Benchmark for liberite (Li2BeSiO4)

Density. Measurements give 2.688 g/cm³ (liberite) and 2.69 g/cm³ (liberite). Calculations give 2.72 g/cm³ with hybrid DFT (HSE06), 2.72 g/cm³ with DFT (r2SCAN), 2.74 g/cm³ with r2SCAN+rVV10, 2.695 g/cm³ with DFT (PBEsol) and 2.63 g/cm³ with DFT (PBE).

Volume. In the lab it is 8.88 Å³/atom (diffraction). Calculations give 8.825 Å³/atom with PBE+D3(BJ), 8.79 Å³/atom with hybrid DFT (HSE06), 9.07 Å³/atom with DFT (PBE), 9.204 Å³/atom with MACE-MPA-0 (machine-learned potential), 8.71 Å³/atom with r2SCAN+rVV10, 8.84 Å³/atom with the RPA on the volume (on PBEsol's orbitals), 8.78 Å³/atom with DFT (r2SCAN), 8.827 Å³/atom with DFT (PBEsol), 8.753 Å³/atom with CHGNet 0.3.0+D3(BJ) (machine-learned potential) and 9.037 Å³/atom with optB88-vdW.